Computed values

## Zr₃Pd₄BiAs₃ (I222)
DFT-HSE06 results
computed Eg: 0.82 eV

## La₂Ag₃Ga (Cm)
DFT-PBEsol results
formation energy from the elements: -0.39 eV/atom

## CaGa₂S₂Se₂ (Cccm), fixed SrGa₂S₂Se₂ cell
DFT-r2SCAN results
lowest optical phonon frequency at Γ (imaginary shown as negative): 41.60 cm-1

## ScGaAl₂N₄ (P-42m), (001) plane strained biaxially by +1.5%, remaining dimensions unchanged
PET-MAD-S 1.6+D3(BJ) (machine-learned potential) results
E_strained − E_unstrained: 6.279 meV per atom
average in-plane normal stress (+ tensile, − compressive): 5.654 GPa

## ScAl₂CNO (R-3m), +1.5% [11-20] uniaxial strain
DFT-r2SCAN results
cell volume per atom: 11.2 Å³/atom

## Cd3PBr2Cl (Pm)
DFT-r2SCAN results
cell volume per atom: 32.9 Å³/atom

## MnPt (Pmma)
DFT (LDA) results
density of states N(E) averaged over approximately EF ± 0.4 eV: 0.673 states/eV per atom
max. atomic spin moment ms: 3.396 μ_B
lab value: MnPt (ordered): ordered moment = 4.3 μB (for Mn, neutron diffraction)

## Li₂AlGaI₈ (C2)
DFT-PBEsol results
remark: doubtful: it relaxed to a cell whose proportions differ from the given one's by over 8%
CBM effective mass: 0.95 m_0

## ZnF2 (R-3m)
rev-vdW-DF2 results
lowest optical phonon frequency at Γ (imaginary shown as negative): 262.1 cm-1
lattice thermal conductivity (κxx + κyy + κzz)/3 at 300 K: 4.084 W/(m K)
lattice thermal conductivity κ⊥ (normal to c) at 300 K: 5.231 W/(m K)
mean phonon thermal conductivity κph at 300 K, excluding phonon-isotope scattering: 4.111 W/(m K)

## ScAlRu₂ (Fm-3m)
vdW-DF3-opt2 results
cell volume per atom: 14.7 Å³/atom

## Cu3VO3Te (R3m)
LDA+U results
directional harmonic mean hole mass ⟨1/mh*⟩⁻¹: 1.748 m_0
VRH shear modulus G: 18.04 GPa
VRH-averaged elastic modulus E: 47.07 GPa
C11: 89.98 GPa
C12: 40.77 GPa

## Mg2CdHgTe4 (P3m1), -1% biaxial strain in the (0001) plane
WC results
cell volume per atom: 33.4 Å³/atom

## alpha-B (R-3m), at 5 GPa
DFT-r2SCAN results
unit-cell edge length a: 4.862 Å
c: 12.43 Å
ρ_calc: 2.539 g cm⁻³
average nearest-neighbour interatomic distance: 1.711 Å
shortest B–neighbor distance in the first coordination shell: 1.655 Å
longest center-to-vertex distance in the B coordination polyhedron: 1.989 Å
lab value: B (alpha, rhombohedral, R-3m) at ambient pressure: a = 4.917, c = 12.593 Å (single crystal, 300 K, hexagonal setting, single-crystal X-ray diffraction); B (phase not stated) at ambient pressure: density = 2.34 g/cm³ (at STP)

## NiPdZn₁₀ (C2/m)
PET-OMat-S (machine-learned potential) results
lowest optical phonon frequency at Γ (imaginary shown as negative): 77.66 cm-1

## Ni₂PtFe (P4/mmm)
PBEsol+DMFT results
highest long-lived on-site d-electron moment in the paramagnetic (PM) phase: 2.699 μ_B
maximum instantaneous local moment of a d shell: 2.880 μ_B

## CdInGaSe2Te2 (C2), +1.2% uniaxial strain along [001]
DFT-PBEsol results
E_strained − E_unstrained: 0.384 meV per atom
stress along the uniaxial loading direction (positive for tension): 0.343 GPa

## KBeAs (P-6m2), on the lattice of KBeP
DFT-PBEsol results
remark: without LO-TO splitting
highest Γ-point phonon frequency: 638 cm-1

## Sr₂CdO₃ (Immm)
DFT-PBEsol results
remark: without LO-TO splitting
highest Γ-point phonon frequency: 623 cm-1

## Cu₃AsS₄ (P-43m)
HISS results
remark: doubtful
computed minimum direct energy gap: 1.469 eV
lab value: Cu3AsS4 (Pmn21): smallest direct gap = 1.44 eV (optical and photocurrent spectra)

## FeNi₃S₄ (P-43m)
DFT-PBEsol results
formation energy from the elements: -0.51 eV/atom

## MgSnO3 (R3c)
DFT-HSE06 results
remark: doubtful: it includes the strain energy of another functional's geometry
formation energy from the elements: -2.13 eV/atom

## ScSbNi₂O₆ (R3), (11-20) plane strained biaxially by -1.5%, remaining dimensions unchanged
DFT-HSE06 results
remark: not the ground state
total magnetic moment per atom: 0.40 μB/atom

## Zn₃SeTe₂ (P6₃mc)
SOGGA results
computed minimum direct energy gap: 0.581 eV

## Cd₄Pb₂Se₅Te (P3m1), at 0.5 GPa
DFT-r2SCAN results
cell volume per atom: 32.7 Å³/atom

## CuYS₂ (Pnma)
DFT-r2SCAN results
ρ_calc: 4.440 g cm⁻³
average nearest-neighbour interatomic distance: 2.383 Å
unit-cell edge length a: 5.743 Å
b: 3.917 Å
c: 14.40 Å
avg. NN distance at the Y site (3 neighbors): 2.681 Å
lab value: a = 13.453, b = 3.981, c = 6.291 Å (diffraction, on the paper's own axes)

## Ti₃MoC₂N₂ (Cmmm)
MACE-MPA-0 (machine-learned potential) results
lowest optical phonon frequency at Γ (imaginary shown as negative): 113.8 cm-1

## gamma-GaSe (R3m), +1.6% uniaxial strain along [11-20], other dimensions held
DFT-r2SCAN results
computed Eg: 1.34 eV
lab value: unstrained GaSe (R3m): band gap = 2.0 eV

## BeZn₃Te₄ (P-43m), biaxially strained by +0.75% in the (111) plane
PBEsol+D3(BJ) results
cell volume per atom: 25.7 Å³/atom

## Ti₂Sn (P6₃/mmc), biaxially strained by -1.5% in the (0001) plane
r2SCAN+SOC results
density of states N(E) averaged over approximately EF ± 0.2 eV: 0.464 states/eV per atom
E_strained − E_unstrained: 8.376 meV per atom
average in-plane normal stress (+ tensile, − compressive): -5.097 GPa

## Na₃AgBr₃I (Cm)
r2SCAN+SOC results
cell volume per atom: 35.6 Å³/atom

## L12 Ni₃Sn (Pm-3m), +1.6% [001] uniaxial strain, lateral dimensions fixed
DFT-PBEsol results
lowest optical phonon frequency at Γ (imaginary shown as negative): 137.7 cm-1

## Rh₂CuAl (I4/mmm), fixed Pt₂CuAl cell
DFT-HSE06 results
remark: without LO-TO splitting
highest Γ-point phonon frequency: 254 cm-1